Calculated properties

- LaFe4P12 [Im-3], +2.25% biaxial strain in the (001) plane, other dimensions held: r²SCAN+rVV10 mean in-plane stress, positive in tension 8.512 GPa
- MnFePtPd₉ [P3m1, trigonal]: optB88-vdW magnetic moment 0.8 μB per atom
- Ca₃PCl₃ perovskite, +2.4% shear strain between [110] and [001]: GGA-PBEsol lowest optical phonon at the zone centre (negative if imaginary) 65.62 cm⁻¹, mean electronic relative permittivity 4.636, long-wavelength refractive index (mean over directions) 2.153
- Si₃C [P2₁/m, monoclinic]: vdW-DF-cx (remark: doubtful: it includes the strain energy of another functional's geometry) formation energy 0.6 eV per atom
- CdIn [R-3m, rhombohedral]: PET-OMAD-S (machine-learned potential) volume 23 Å³ per atom
- Ag₃Cd [Pnnm, orthorhombic], +0.5% biaxial strain in the (100) plane: GGA-PBE density of states within about 0.2 eV of the Fermi level 0.287 states/eV per atom, energy relative to the unstrained cell 0.362 meV/atom, mean in-plane stress, positive in tension 0.574 GPa
- BaSrTi₂O₆ (BST 50/50) [Amm2, orthorhombic]: GGA-PBEsol volume 12 Å³ per atom
- CdHgSTe [Pmm2], -1% biaxial strain in the (001) plane: GGA-PBE longest distance from S to its first shell of neighbours 2.642 Å, strain normal to the (001) plane 1.430 %
- fluorite-type lutetium dihydride [Fm-3m, cubic], -0.75% biaxial strain in the (110) plane: PET-OMAD-S (machine-learned potential) lowest optical phonon at the zone centre (negative if imaginary) 1005 cm⁻¹
- Rb₄MnO₄ [P-1, triclinic]: r²SCAN magnetic moment 0.3 μB per atom
- In2ClI [Amm2]: DFT-LDA hole mass (harmonic mean over directions) 0.319 m_e
- cubic gallium monoarsenide: r²SCAN (remark: without LO-TO splitting) highest zone-center phonon 270 cm⁻¹; vs expt.: highest zone-centre phonon = 269.1 cm⁻¹ (polycrystal, 295 K, micro-Raman)